Computed values

Q: What does DFT (r2SCAN) give for K2O3Pb2 (I2_13)?
A: The magnetic moment is 0.00 μB/atom.

Q: What does DFT (PBEsol) give for MgZr8 (I4/mmm)?
A: The magnetic moment is 0.00 μB/atom.

Q: What does hybrid DFT (HSE06) give for Ba2CaP2 (P2_1/c)?
A: The magnetic moment is 0.00 μB/atom.

Q: What does DFT (PBEsol) give for AlIr2Nb (Fm-3m)?
A: The magnetic moment is 0.00 μB/atom.

Task: estimate the DFT (r2SCAN) result for ZrSnSe4 (P2/m).
Answer: magnetic moment 0.00 μB/atom

Task: estimate the r²SCAN+rVV10 result for K2Ni3Se4 (Fddd).
Answer: magnetic moment 0.00 μB/atom

Q: What does r²SCANh give for MgO4SnZn (Imma)?
A: The magnetic moment is 0.00 μB/atom.

In experiments on MnNiO6Pr2 (P21/c), the saturation moment per atom is 0.548 μB (polycrystal, 5 K, magnetisation to 5 T).
Q: What does r²SCAN+U give for MnNiO6Pr2 double perovskite (remark: 4f moments left out)?
A: The magnetic moment is 0.50 μB/atom.

Task: estimate the DFT (r2SCAN) result for AsIn2Te (P4/mmm).
Answer: magnetic moment 0.00 μB/atom

Q: What does DFT (r2SCAN) give for Au8GeS6 (Pna2_1)?
A: The magnetic moment is 0.00 μB/atom.

Task: estimate the DFT (r2SCAN) result for Sc3Ir2In3 (P-62m).
Answer: magnetic moment 0.00 μB/atom

Q: What does DFT (r2SCAN) give for Ge2Te3 (P-1)?
A: The magnetic moment is 0.00 μB/atom.

Q: What does DFT (r2SCAN) give for Zr3Co2In3 (P-62m)?
A: The magnetic moment is 0.00 μB/atom.

Task: estimate the hybrid DFT (HSE06) result for Ag2HgO2 (P4_32_12).
Answer: magnetic moment 0.00 μB/atom

Task: estimate the r²SCANh result for BaC2CdO6 (R-3).
Answer: magnetic moment 0.00 μB/atom

Q: What does DFT (r2SCAN) give for D1a Ni4W?
A: The magnetic moment is 0.00 μB/atom.